DFT results

InN4Sc3 (No. 65), neutral N vacancy (next to 1 In and 5 Sc), 32-atom supercell, elemental reference states | DFT-r2SCAN (remark: doubtful: it includes the strain energy of another functional's geometry) | defect formation energy: 3.66 eV
cotunnite F2Pb (001) surface, film thickness 11.5 Å | DFT-PBE | calculated band gap: 4.37 eV [measured: bulk F2Pb (Fm-3m): band gap = 5.84 eV (298 K, reflectance)]
LaP2Ru2 (No. 139), neutral Ru antisite on the La site, 25-atom supercell, elemental reference states | DFT-PBE | defect formation energy: 3.71 eV
NiRu3 (110) surface (No. 36), film thickness 4.5 Å | DFT-r2SCAN | work function: 4.84 eV
ClY (No. 166), two-dimensional (2D) nanosheet, 2-layer | vdW-DF-cx | density of states within about 0.2 eV of the Fermi level: 1.803 states/eV per atom
alpha-SnSe (Pnma) | rev-vdW-DF2 | volume: 27.2 Å³ per atom [measured: SnSe (Fm-3m): volume = 27.27 Å³/atom (diffraction)]
CInNb2 MAX phase, Cd replacing In, 25% Cd doping | WC | density of states within about 0.4 eV of the Fermi level: 0.426 states/eV per atom
Al3Sc2Ta2 (No. 65), neutral Al antisite on the Sc site, 28-atom supercell, elemental reference states | optB88-vdW (remark: doubtful: it includes the strain energy of another functional's geometry) | defect formation energy: 0.66 eV
HfN4Ti2Zr (No. 2) | DFT-PBEsol | density of states within about 0.4 eV of the Fermi level: 0.387 states/eV per atom
bcc Fe, Mn substitutional, 1 in every 32 substituted | DFT-r2SCAN | density of states within about 0.4 eV of the Fermi level: 0.738 states/eV per atom | spin polarisation near the Fermi level: -52.09 % | net spin moment of the cell: 84.01 μB | largest spin moment on one atom: 3.076 μB
AlAsGaSb (No. 25) | r²SCAN+D3(BJ) (remark: doubtful: it includes the strain energy of another functional's geometry) | energy of mixing from Al2SbAs and Ga2SbAs in the P-4m2 structure: 2.595 meV/atom
CGe3 (No. 156), Sb replacing Ge (next to 4 Ge), 1 in every 27 substituted | GFN1-xTB (tight binding) | density of states within about 0.4 eV of the Fermi level: 0.170 states/eV per atom
CGa2O (No. 160) | DFT-PBEsol | bulk modulus: 144 GPa
Ga2MgSc2 (No. 127) | DFT-PBE | density of states within about 0.4 eV of the Fermi level: 0.703 states/eV per atom
4H-GaSe | PBE+D3(BJ) | lattice constant a: 3.780 Å | lattice constant c: 31.88 Å [measured: a = 3.755, c = 31.99 Å (δ, single crystal, X-ray diffraction)]
AlGaN3Y (No. 9) | DFT-PBE | bulk modulus: 155 GPa
InSb3Te6 (Cm), sheet, 2 layers | DFT (LDA) | cleavage energy: 0.40 J/m²
As2Be3La2P2 (No. 38) | DFT-PBEsol | density of states within about 0.4 eV of the Fermi level: 0.220 states/eV per atom
tetragonal HfO2 (100) surface, film thickness 8.9 Å | DFT-PBEsol (remark: doubtful) | mean distance to the nearest neighbour: 2.038 Å | shortest distance between two atoms: 1.991 Å
F8MgZn3 (No. 71) | DFT-PBEsol | energy of formation: -2.62 eV per atom
CoAgCu2Al6 (P3m1), Cd substituting for Cu (next to 3 Ag and 8 Al), 1 in 6 | MACE-MPA-0 (machine-learned potential) | substitution energy: 1.68 eV
CrHTi (110) surface (No. 38), film thickness 5.0 Å | DFT-PBEsol (remark: doubtful) | distance between the film's outermost nuclei: 4.218 Å | shortest distance between two atoms: 1.733 Å
HfSe8TiZr2 (No. 10), two-dimensional (2D) nanosheet, 1L nanosheet | DFT (LDA) | electron affinity: 5.62 eV
gamma-Ge3N4 (Fd-3m), C substituting for N, 6.25% C | DFT-r2SCAN | net spin moment of the cell: 0.946 μB | largest spin moment on one atom: 0.260 μB